First-principles data

LaIrSi3 in I4mm, tetragonal, biaxial ε∥ = -2.25%, (110) plane | r2SCAN | volume per atom 17.7 Å^3/atom; vs measured: unstrained LaIrSi3 (I4mm): volume 17.99 Å³/atom (diffraction)
L11 NiCu in R-3m | AM05 (remark: doubtful: it includes the strain energy of another functional's geometry) | ΔHf 0.03 eV atom⁻¹
Fe5Pt3Ni2 in P4/mmm, tetragonal, biaxial ε∥ = -1.5%, (100) plane | PBEsol | lattice parameter c 17.68 Å | calculated density 13.38 g/cm^3 | avg. NN distance rNN 2.526 Å | minimum first-shell coordination distance d_min of Ni 2.455 Å | longest center-to-vertex distance in the Ni coordination polyhedron 2.659 Å | ε⊥ (normal to the (100) plane) 1.057 %
AsTaO4 in Cmmm, orthorhombic, relaxed from P-1 | PBE | calculated density 7.120 g/cm^3 | avg. NN distance rNN 2.020 Å | unit cell dimension a 6.798 Å | b lattice parameter 7.002 Å | lattice parameter c 3.134 Å | closest interatomic contact involving tantalum 1.979 Å
Ga3AlN3P in P3m1, trigonal, strained +2.25% in shear between [0001] and [1-100] | PBEsol | avg. NN distance rNN 1.977 Å | minimum first-shell coordination distance d_min of N 1.886 Å | longest center-to-vertex distance in the N coordination polyhedron 2.013 Å
WFe2 Laves phase | RPBE (remark: doubtful) | net magnetic moment μ 0.38 Bohr magnetons per atom
SrLa2HfO6 in P21/c | LDA | unit cell dimension a 5.761 Å | b lattice parameter 6.080 Å | lattice parameter c 10.11 Å | calculated density 7.253 g/cm^3 | avg. NN distance rNN 2.151 Å | angle between the a and c axes of the conventional cell 124.2 degrees
KLaSn2O6 in P4/mmm, tetragonal | PBEsol | me* 0.21 m0
Sr2TiSnO6 in P4/mmm, tetragonal, strained +2.25% in shear between [110] and [001] | PBE | avg. NN distance rNN 2.150 Å | minimum first-shell coordination distance d_min of Sn 2.021 Å | longest center-to-vertex distance in the Sn coordination polyhedron 2.063 Å
AlN in Pa-3, cubic | PBEsol | compression modulus 190 GPa; vs measured: AlN (hexagonal, P63mc): bulk modulus 207.9 GPa
Al5PAsSb3 in R3m, rhombohedral | PBEsol | hole effective mass (harmonic mean over directions) 0.208 m0
Ba2TiSi2O8 in P4bm, +4.5% biaxial strain in the (001) plane, other dimensions held | rigid-ion Morse (force field) | E_strained − E_unstrained 51.74 meV atom⁻¹ | avg. in-plane stress (+ = tension) 11.17 GPa